Calculated properties

Ag [Pm-3n, no. 223] was studied in DFT (PBEsol), where its V/N equals 17.2 Å^3/atom. In experiments on Ag (Fm-3m), the volume is 17.05 Å³/atom (293 K, diffraction).

Within DFT (PBEsol), Sn2Pb2SSe3 [P3m1, no. 156] (P = 1.5 GPa) is found to have a mh* (harmonic average over directions) of 0.157 mₑ.

PtAg3 [Pm-3m, no. 221] was studied in PET-OMAD-S (machine-learned potential), where its Debye temperature ΘD from the average sound velocity equals 238.3 K.

Within rev-vdW-DF2, Sn3ZrS4Se4 [P2/m, no. 10] is found to have a V/N of 24.5 Å^3/atom.

Within HSE06 hybrid DFT, KRb2Ag3BiSb [R3m, no. 160] is found to have a V/N of 35.0 Å^3/atom.

SPF3 [Pnma] was studied in DFT-LDA (remark: doubtful: it includes the strain energy of another functional's geometry), where its formation energy from the elements equals -0.92 eV per atom.

Within MS0, Lu2C [R-3m] is found to have a theoretical E_gap of 0.00 eV.

H4CrO2I2 [Pmna, no. 53] (P = 2.5 GPa) was studied in rev-vdW-DF2, where its net magnetization equals 0.44 Bohr magnetons per atom.